GGA-PBEsol gives Zr₄VC₅ (zirconium vanadium carbide) (R-3m, No. 166) (-0.75% (0001) biaxial strain) a density of electronic states g(E) within roughly 0.2 eV on either side of the Fermi level of 0.301 states/eV per atom, an elastic strain energy of 2.224 meV/atom and a mean biaxial stress (tension positive) of -3.928 GPa.
PET-OMAD-S (machine-learned potential) gives Nb2TaRu3 (P4/mmm) (remark: without LO-TO splitting) a maximum zone-center phonon frequency (no LO-TO splitting) of 220 cm⁻¹.
r²SCAN predicts that SnWO₅ (tin tungsten oxide) (Pmc2₁, No. 26) (under uniaxial strain of +2% in the [001] direction) has an elastic strain energy of 0.692 meV/atom and an applied uniaxial stress (σ > 0 for tension) of 0.697 GPa.
SevenNet-l3i5+D3(BJ) (machine-learned potential) gives alpha-Ga2O3 (R-3c) an atomic volume of 9.9 Å³/atom. In experiments on Ga2O3 (C2/m), the volume is 10.44 Å³/atom (273 K, diffraction).
MACE-MPA-0 (machine-learned potential) gives AlSiGeNbO₈ (I-4m2, No. 119) a frequency of the lowest Γ-point optical mode (negative values denote imaginary frequencies) of 61.09 cm⁻¹.
GGA-PBEsol gives TiMoN2 (P63/mmc) (at 16 GPa) an atomic volume of 9.2 Å³/atom.
GGA-PBE gives ScAl₃O₆ (scandium aluminum oxide) (Cm, No. 8) (+0.5% (100) biaxial strain) a harmonic average of the effective mass of holes over crystal directions of 2.507 mₑ, an elastic strain energy of 0.400 meV/atom and a mean biaxial stress (tension positive) of 1.552 GPa.
GGA-PBEsol predicts that Pb2SSe (R-3m) has an atomic volume of 27.0 Å³/atom.
PBE+D3(BJ) predicts that Al₄As₃Sb (R3m, No. 160) has an atomic volume of 24.3 Å³/atom.
MACE-MPA-0 (machine-learned potential) gives Ga₆AlSb₇ (gallium aluminum antimonide) (Imm2, No. 44) a Hill-averaged shear modulus GH of 25.47 GPa, a Young's modulus (Voigt–Reuss–Hill average) of 65.28 GPa, a VRH Poisson's ratio of 0.281, a Vickers hardness predicted by an empirical model of 3.847 GPa, a polycrystalline longitudinal sound velocity of 4.028 km/s and a shear sound speed (polycrystalline) of 2.222 km/s.
PET-OMat-S+D3(BJ) (machine-learned potential) gives Ga4TeSeS2 (P3m1) an atomic volume of 24.1 Å³/atom.
GGA-PBEsol gives β-SbO₂ (C2/c, No. 15) a unit-cell parameter a of 12.06 Å, a unit-cell edge length b of 4.877 Å, a lattice parameter c of 5.402 Å, a density ρ of 6.655 g/cm3, an average nearest-neighbor distance ⟨dNN⟩ of 2.011 Å and an angle β between the conventional lattice vectors a and c of 105.0 °. Experiment gives it a = 12.057, b = 4.835, c = 5.384 Å (single crystal, single-crystal X-ray diffraction, on the paper's own axes). Experiment gives SbO2 (orthorhombic, Pna21) a density of 6.64 g/cm³ (298 K).
WC predicts that CsCuBr3 (P63/mmc) has a net magnetization of 0.10 μ_B/atom.
PET-OMat-S (machine-learned potential) gives Hf₂ZrTiO₈ (hafnium zirconium titanium oxide) (P-42m, No. 111) ((001)-plane biaxial strain: +1.5%, cell clamped out of plane) an elastic strain energy of 7.652 meV/atom and a mean biaxial stress (tension positive) of 7.174 GPa.
rev-vdW-DF2 predicts that MnPSe₃ (R-3, No. 148) (+4.5% [11-20]/[1-100] shear strain) has an average nearest-neighbor distance ⟨dNN⟩ of 2.310 Å, a distance from phosphorus to the closest atom in its first coordination shell of 2.214 Å and a distance from P to its farthest first-shell neighbor of 2.241 Å.
r²SCAN predicts that a nanosheet of MoWS₂Te₂ has an average nearest-neighbor distance ⟨dNN⟩ of 2.518 Å, a thickness d from the bottommost to the topmost atom of 3.361 Å, a unit-cell parameter a of 3.366 Å, a unit-cell edge length b of 5.833 Å and an average distance from the Mo site to its 3 nearest neighbors of 2.445 Å.